compound	symmetry	system	functional	remark	result	experiment
Ta2MoGe2Si4	C2	at 6 GPa	mBEEF	-	density of states within about 0.2 eV of the Fermi energy 0.307 states/eV per atom	-
In2GaBP4	I-42m	-	DFT (PBEsol)	-	Debye temperature from elastic wave velocities 397.5 K	-
Co2N	P4_2/mnm	-	DFT (r2SCAN)	doubtful: two programs disagree under PBEsol	formation energy per atom 0.16 eV/atom	-
cubic perovskite BaRuO3	Pm-3m	-	DFT (r2SCAN)	-	net magnetic moment μ 0.45 μB/atom	saturation moment per atom 0.16 μB (3C cubic perovskite)
Fe5Al3	Cmmm	+0.75% uniaxial strain along [001]	MEAM (force field)	-	atomic volume 12.3 A^3/atom	-
SnSi5CGe5	P3m1	-	hybrid DFT (HSE06)	-	density of states within about 0.4 eV of the Fermi energy 0.063 states/eV per atom	-
AlBiO3	C2/m	+2% biaxial strain in the (001) plane, other dimensions held	hybrid DFT (HSE06)	-	calculated bandgap energy 3.72 eV	-
H4FeO2Br2	C2/m	spins parallel	DFT (LDA)	-	largest local spin magnetic moment μ_spin 3.496 Bohr magnetons	-